IrGaS (Pmn2₁) by PBEsol -> bulk modulus B 152 GPa
LiZrRhPb (F4̄3m) by r2SCAN -> CBM effective mass 2.31 m_e
Na₃AsS₄ (I4̄3m) by r2SCAN-L -> formation enthalpy -0.91 eV/atom
RbGaBr₆ (P1) by DD-r2SCANH -> calculated energy band gap 5.01 eV
Ru2ZnAl3 (Cmmm) by r2SCAN-L -> density of states within about 0.2 eV of the Fermi energy 0.362 states/eV per atom
SrPb₅Te₆ (C2/m), with the lattice vectors of SrSn₅Te₆ by HSE06 -> calculated energy band gap 1.43 eV
Hg₂Zn₂SeS₃ (C2) by HSE06 -> density 6.243 g/cm³, average nearest-neighbor distance 2.420 Å, unit cell dimension a 12.70 Å, b 5.750 Å, c-axis lattice parameter 5.758 Å, ∠(a, c) of the conventional cell 116.6 deg
MgScInAl (Pmmm) by HSE06 -> speed of sound (shear waves, polycrystal) 3.537 km/s, Debye temperature (elastic) 425.9 K
RbAlO2 (I-42d) by HSEsol -> atomic volume 15.1 Å3/atom [measured: RbAlO2 (Fd-3m): volume 15.47 Å³/atom (diffraction)]
Sr3CaAu2Sb2 (P-4m2) by r2SCAN -> formation enthalpy -1.05 eV/atom
RbNa₂H₃ (Immm), +1.5% uniaxial deformation along [001], cell otherwise fixed by PET-MAD-S 1.6 (machine-learned potential) -> frequency of the lowest Γ-point optical mode (negative values denote imaginary frequencies) 79.23 cm^-1
CrN (P6₃mc) by MACE-MPA-0 (machine-learned potential) (remark: without LO-TO splitting) -> highest Γ-point phonon frequency 530 cm^-1 [measured: CrN (Fm-3m): highest zone-centre phonon 403 cm⁻¹ (film, 300 K, far-infrared ellipsometry)]
TiRuCu₄ (F4̄3m), with the lattice vectors of TiAgCu₄ by HSE12 -> density of states within about 0.2 eV of the Fermi energy 0.591 states/eV per atom
Sr₂PdH₄ (I4/mmm) by MACE-MPA-0 (machine-learned potential) -> bulk modulus B 38 GPa
PSeCl (P3m1), with the lattice vectors of AsSeCl by HSE06+D3 -> average nearest-neighbor distance 2.553 Å, average distance from the P site to its 6 nearest neighbors 2.572 Å
InScAl₂Sb₄ (I4̄), with the lattice vectors of InGaAl₂Sb₄ by HSE06 -> calculated minimum vertical band gap 1.780 eV